Relaxed structures from a DFT study of Re on Ce's site in CeO2 (Fm-3m)

They can include metastable forms and reference structures, such as a clean host or a free molecule. Learned potentials proposed many of the starting structures, and made any amorphous part.

A periodic cell (Ce19O40Re, charge +1, net moment 2 μB), relaxed in DD-RSH-CAM:
60
Lattice="-2.7188 5.4377 8.1565 8.1565 5.4377 2.7188 -8.1565 5.4377 -2.7188" pbc="T T T"
O -6.963 6.483 -1.614
O -4.184 6.895 -1.303
Ce -2.756 8.122 -0.059
Ce -2.713 2.727 0.022
Ce -5.425 5.362 0.025
Ce -0.003 5.429 0.007
O -1.104 9.771 1.093
O -6.78 6.898 1.225
O 1.302 3.855 1.343
O -4.103 3.975 1.293
O -1.341 6.984 1.325
O -1.388 4.21 1.42
O 3.978 4.191 1.38
O 1.392 6.592 1.378
O -4.091 6.697 1.44
O -3.942 9.42 1.382
O 1.565 9.244 1.589
Ce 2.734 5.397 2.74
Ce -2.728 5.479 2.733
Ce 0.058 8.118 2.726
Ce -5.441 8.156 2.72
Ce -2.739 10.927 2.727
Ce -0.038 2.748 2.764
Re 8.063 5.556 2.829
O -1.413 9.428 3.938
O -1.371 6.698 4.015
O 1.437 4.164 4.086
O 4.054 6.707 4.072
O 1.321 6.884 4.117
O 6.787 6.893 4.106
O -6.953 9.427 4.065
O -4.16 9.623 4.065
O -1.348 12.153 4.094
O -4.02 12.334 4.054
O -1.302 3.99 4.228
O -4.1 6.909 4.196
O 1.344 9.615 4.183
O -9.845 9.915 4.387
Ce -2.663 8.182 5.391
Ce 2.724 8.159 5.445
Ce -5.452 10.848 5.429
Ce 0.011 10.93 5.414
Ce -0.016 5.505 5.479
Ce -2.769 13.607 5.461
O -1.168 7.106 6.601
O 4.095 9.626 6.701
O 1.365 12.145 6.707
O 1.443 6.705 6.826
O -4.028 9.275 6.826
O -6.714 9.617 6.786
O -1.346 9.758 6.758
O -4.109 12.016 6.796
O -1.382 12.497 6.834
O 1.393 9.429 6.856
O -3.826 6.464 6.982
Ce 0.007 8.184 8.119
Ce 2.707 10.813 8.128
Ce 0.01 13.598 8.218
O 3.817 9.221 9.29
O 1.485 12.341 9.463

A periodic cell (Ce19O40Re, charge -1), relaxed in DD-RSH-CAM:
60
Lattice="-2.7188 5.4377 8.1565 8.1565 5.4377 2.7188 -8.1565 5.4377 -2.7188" pbc="T T T"
O -4.169 3.973 -1.301
O -6.48 7.159 -1.053
Ce -2.756 2.76 -0.062
Ce -5.395 5.518 0.041
Ce 0.007 5.466 0.018
Ce -2.707 8.136 0.009
Re -0.002 10.637 0.013
O 1.269 9.868 1.179
O 3.901 6.673 1.344
O -4.079 6.895 1.3
O 1.279 7.037 1.346
O -1.244 9.308 1.267
O -4.125 9.555 1.263
O -1.343 3.835 1.387
O -4.064 4.202 1.438
O 1.363 4.314 1.425
O -1.394 6.617 1.402
O -6.781 6.68 1.475
Ce -2.707 5.397 2.749
Ce 2.733 5.475 2.75
Ce -5.417 8.169 2.735
Ce -2.673 10.853 2.678
Ce 0.077 2.745 2.751
Ce -0.013 8.125 2.785
O 7.222 6.473 3.754
O -4.091 6.664 3.949
O 4.157 6.943 4.036
O 1.436 9.407 3.955
O -4.184 9.454 4.049
O -1.333 12.372 4.033
O -1.368 4.161 4.1
O 1.442 6.702 4.108
O -9.529 9.341 4.072
O -6.841 9.62 4.123
O -1.229 9.576 4.104
O -4.197 12.219 4.115
O 1.309 3.995 4.151
O -1.245 6.807 4.15
Ce 2.733 8.173 5.44
Ce 0.012 10.845 5.434
Ce -5.438 10.895 5.405
Ce -2.687 13.586 5.404
Ce -0.031 5.403 5.485
Ce -2.754 8.149 5.486
O -4.461 7.065 6.602
O 1.402 9.622 6.692
O 1.193 6.903 6.779
O -6.669 12.121 6.781
O -1.335 12.086 6.776
O -4.002 12.472 6.832
O -1.299 9.396 6.922
O 4.086 9.434 6.884
O -4.141 9.781 6.867
O 1.375 12.349 6.853
O -1.631 6.448 7.147
Ce 2.697 10.958 8.127
Ce -0.01 13.587 8.139
Ce 0.023 8.183 8.224
O 1.471 9.411 9.431
O 4.252 9.844 9.637

A periodic cell (Ce19O40Re, charge +1, atomic moments summing to 1.9 μB), relaxed in r2SCAN with forces of up to 0.11 eV/Å left:
60
Lattice="-2.7188 5.4377 8.1565 8.1565 5.4377 2.7188 -8.1565 5.4377 -2.7188" pbc="T T T"
O -6.987 6.507 -1.617
O -4.17 6.811 -1.342
Ce -2.757 8.117 -0.057
Ce -2.707 2.721 0.04
Ce -5.423 5.37 0.021
Ce -0.002 5.432 0.003
Re -0.066 0.09 0.085
O -1.088 9.744 1.077
O -4.074 4.048 1.339
O -6.798 6.832 1.261
O -1.35 6.911 1.338
O 1.317 3.932 1.351
O -1.375 4.146 1.419
O 3.993 4.101 1.361
O 1.399 6.668 1.361
O -4.088 6.764 1.404
O -3.973 9.485 1.365
O 1.516 9.332 1.527
Ce 2.74 5.402 2.729
Ce -2.721 5.474 2.74
Ce 0.067 8.137 2.717
Ce -5.441 8.161 2.724
Ce -2.727 10.923 2.723
Ce -0.038 2.753 2.764
O -1.349 6.789 4.027
O -1.37 9.513 3.961
O 1.403 4.109 4.087
O 1.364 6.818 4.083
O 4.08 6.774 4.084
O 6.812 6.835 4.089
O -6.917 9.489 4.081
O -4.12 9.556 4.069
O 1.353 9.55 4.148
O -1.376 12.242 4.09
O -4.067 12.263 4.086
O -1.34 4.076 4.207
O -4.083 6.842 4.17
O -9.85 9.871 4.397
Ce -2.663 8.194 5.397
Ce 2.725 8.158 5.441
Ce -5.456 10.844 5.433
Ce 0.002 10.927 5.414
Ce -0.007 5.501 5.458
Ce -2.782 13.604 5.459
O -1.232 7.016 6.654
O 4.089 9.558 6.736
O 1.407 6.768 6.809
O -4.044 9.357 6.816
O -6.731 9.531 6.802
O 1.36 9.494 6.812
O -1.355 9.674 6.752
O -4.112 12.096 6.804
O 1.361 12.208 6.754
O -1.37 12.414 6.815
O -3.813 6.491 7.001
Ce -0.003 8.176 8.102
Ce 2.702 10.818 8.137
Ce 0.02 13.58 8.216
O 3.868 9.311 9.353
O 1.463 12.252 9.507
